1. ZrMoN in Pmn2_1, No. 31: GGA-PBEsol bulk modulus B0 243 GPa
2. Rh2ZnAl in Fm-3m, No. 225: SOGGA11 mean atomic volume 13.7 Å^3/atom
3. CuAlW2O8 in C2/c, No. 15: HSE theoretical electronic band gap 2.25 eV
4. rock-salt SrO, at 8 GPa: HSE06@PBE theoretical direct gap Eg,dir 4.995 eV; vs experimental value: SrO (Fm-3m): smallest direct gap = 5.79 eV (at X, at an unstated temperature, by optical measurements, on a single crystal)
5. Ba2Cu2CoO2S2 in I4/mmm, at 12 GPa: r²SCAN (remark: doubtful: the k-mesh, or the interpolation on it, may be too coarse) lowest Γ-point phonon frequency excluding acoustic modes (imaginary reported as negative) -107.5 1/cm
6. TiZrBi in I4/mmm, No. 139: HSE (remark: without LO-TO splitting) highest Γ-point phonon frequency 256 1/cm
7. delafossite ScCuO2 in R-3m, +1% biaxial strain in the (11-20) plane: HSE (remark: without LO-TO splitting) highest Γ-point phonon frequency 683 1/cm
8. TiZrC in P3m1, No. 156: r²SCAN mean density of states in a window of roughly ±0.2 eV centred on EF 0.635 states/eV per atom, average vF 2.932 10⁵ m/s, direction-averaged Drude plasma frequency 3.311 eV, intraband plasma energy for polarisation parallel to the basal plane 3.713 eV, intraband plasma energy for polarisation parallel to the c axis 2.303 eV, ⟨ρλ⟩ (orientational average) 17.09 10⁻¹⁶ Ω m²
9. MoP2 in Cmc2_1, No. 36, -2% biaxial strain in the (100) plane: GGA-PBEsol mean density of states in a window of roughly ±0.2 eV centred on EF 0.180 states/eV per atom, E(ε) − E(0) 15.77 meV/atom, average in-plane stress (tensile positive) -8.917 GPa
10. MgAl2TiO6 in R3, No. 146: BEEF-vdW theoretical direct gap Eg,dir 3.434 eV
11. MnBeGeSiAs4 in I-4, No. 82: LAK (remark: doubtful: it includes the strain energy of another functional's geometry) ΔH_mix relative to Be2GeSiAs4 (I-4) and Mn2GeSiAs4 (I-4) 35.05 meV/atom
12. chalcopyrite-type BeSiP2: r²SCAN mean atomic volume 16.7 Å^3/atom
13. Sc2SeTe2 in R-3m, No. 166: LDA mean atomic volume 25.4 Å^3/atom
14. BiNbO4 in C2, No. 5: r²SCAN (remark: doubtful: two programs disagree under PBEsol) mean atomic volume 15.5 Å^3/atom; vs experimental value: BiNbO4 (P-1): volume = 13.55 Å³/atom (diffraction)
15. YAlSbAsO8 in I-4m2, No. 119: r²SCAN mean atomic volume 12.2 Å^3/atom
16. Sc2BiSe in R-3m, No. 166: PET-MAD-S 1.6 (machine-learned potential) lowest Γ-point phonon frequency excluding acoustic modes (imaginary reported as negative) 113.0 1/cm
17. B2 RuAl in Pm-3m, +3% shear strain between [001] and [110]: LAK mean density of states in a window of roughly ±0.2 eV centred on EF 0.785 states/eV per atom, average vF 5.622 10⁵ m/s, E(ε) − E(0) 4.843 meV/atom, shear stress σs 3.795 GPa
18. RbMgZnBO3Br2 in R3, No. 146, on the lattice of KMgZnBO3Br2: PBE0 theoretical electronic band gap 6.35 eV
19. YRh2NiB in P4/mmm, No. 123: GGA-PBEsol mean atomic volume 13.6 Å^3/atom
20. BaPt2Cu3 in P6/mmm, No. 191: HSE theoretical electronic band gap 0.00 eV
21. HfZr3Ge2N2 in P3m1, No. 156: HISS mean density of states in a window of roughly ±0.2 eV centred on EF 0.312 states/eV per atom
22. Ti3SiN2 in P6_3/mmc, No. 194: GGA-PBEsol lowest Γ-point phonon frequency excluding acoustic modes (imaginary reported as negative) 93.06 1/cm, basal-plane resistivity due to electron-phonon scattering at room temperature 41.82 μΩ·cm, phonon-limited resistivity along the c axis at room temperature 53.79 μΩ·cm, electron-phonon mass enhancement parameter λ 0.448, electronic mean free path at room temperature 4.112 nm
23. CsLaTe2 in R3m, No. 160: PET-OMat-S+D3(BJ) (machine-learned potential) mean atomic volume 42.3 Å^3/atom
24. CdSbSe3 in R-3, No. 148: rVV10 (remark: without LO-TO splitting) highest Γ-point phonon frequency 228 1/cm
25. CdTiTeO6 in P312, No. 149: HSE mean atomic volume 12.4 Å^3/atom
26. 1T-HfS2 in P-3m1, +1.2% uniaxial strain along [1-100]: r2SCAN+D3(BJ) (remark: without LO-TO splitting) highest Γ-point phonon frequency 336 1/cm; vs experimental value: unstrained HfS2 (1T, P-3m1): highest zone-centre phonon = 337.4 cm⁻¹ (single crystal, 300 K, Raman scattering)
27. GaAsSSe3 in P1, No. 1: PET-OMat-S+D3(BJ) (machine-learned potential) mean atomic volume 24.8 Å^3/atom
28. Ba2Ta2O7 in Imma, No. 74: HSE (remark: without LO-TO splitting) highest Γ-point phonon frequency 859 1/cm
29. Zr2TiS3H3Cl3 in Cm: MACE-MPA-0+D3(BJ) (machine-learned potential) mean atomic volume 17.3 Å^3/atom
30. TiIrRhIn in I-4m2, No. 119, -1% biaxial strain in the (001) plane: GGA-PBEsol mean density of states in a window of roughly ±0.2 eV centred on EF 0.314 states/eV per atom, average vF 6.390 10⁵ m/s, E(ε) − E(0) 2.664 meV/atom, average in-plane stress (tensile positive) -2.630 GPa
31. Sn4SiGe3 in Pmm2, +2.25% shear strain between [001] and [100]: r²SCAN (remark: without LO-TO splitting) highest Γ-point phonon frequency 346 1/cm
32. K2Al2Se3Te in C2: r²SCAN average electron effective mass 0.28 m_0